Simulation summary

magnesium vanadium oxide MgVO₂ [P2₁/c] by r2SCAN meta-GGA → density 4.70 g/cm³, energy above competing phases 171 meV/atom, cohesive energy 5.46 eV/atom
Sc₆Mn₃Ni₆Ir₂Ga [P3̄m1] by r2SCAN meta-GGA → density 7.73 g/cm³, cohesive energy 4.95 eV/atom, states at Fermi level 0.845 per eV per atom
yttrium copper telluride YCuTe₂ [R3̄m] by HSE06 hybrid DFT → computed least direct gap 2.07 eV
silver(I) bromide [P6₃/mmc] by r²SCAN+rVV10 → bulk modulus 51 GPa; vs experimental value: AgBr (Fm-3m): bulk modulus = 40.5 GPa (300 K)
TiGeRuO₆ [Pc] by r2SCAN meta-GGA → largest atomic moment 0.89 μB, magnetisation 0.00 T
magnesium indium oxide MgInO₂ [P3] by r2SCAN meta-GGA → net moment 0.00 μB/atom
copper platinum molybdenum sulfide CuPtMo₂S₆ [Pnma] by r²SCAN+rVV10 → volume 17.4 Å³/atom
HoRh3B [Pm-3m] by r2SCAN meta-GGA → density 11.18 g/cm³, energy above competing phases -53 meV/atom, states at Fermi level 0.62 per eV per atom